Formula  Symmetry  Case  Method  Result  experiment
MnNi2Zn  Fm-3m  -  r²SCAN  theoretical band gap E<sub>g</sub> 0.00 eV  -
K1 Mg4 N2 Na1 P4 Th2  P4mm  -  r2SCAN+rVV10  theoretical density 4.48 g/cc; E<sub>hull</sub> (compound itself excluded from the hull) 9 meV per atom; cohesive energy 4.45 eV atom⁻¹  -
RbBiSe2  P63/mmc  -  r2SCAN+rVV10  formation energy from the elements -0.91 eV atom⁻¹  -
Ag1 Au1 Ge1 Ra1 S4  C2  carriers: holes  HSE06  smallest principal hole effective mass (HSE06) 0.35 m_e; largest eigenvalue of the HSE06 hole effective mass tensor 0.76 m_e; assured hole density-of-states effective mass (HSE06) 0.51 m_e; valence-band N<sub>v</sub>*K* at the HSE06 level 1.1; assured p-type complexity factor at the HSE06 level 1.1; min[E<sub>VB1</sub>(k) − E<sub>VB2</sub>(k)] for the top two valence bands near the VBM (HSE06) 1.36 eV  -
SnS2  Pnma  (001) surface  r2SCAN+rVV10  E<sub>surf</sub> 0.24 J/m²  -
Hf1 N5 Ti4  I4/mmm  -  r²SCAN  mean atomic volume 10.0 A^3/atom  -
Ba2 O8 Si3  P2<sub>1</sub>/c  -  r²SCAN  theoretical band gap E<sub>g</sub> 5.18 eV  -
O3 Sb2  Pccn  -  r2SCAN+rVV10  mean atomic volume 16.4 A^3/atom  volume 16.50 Å³/atom (diffraction)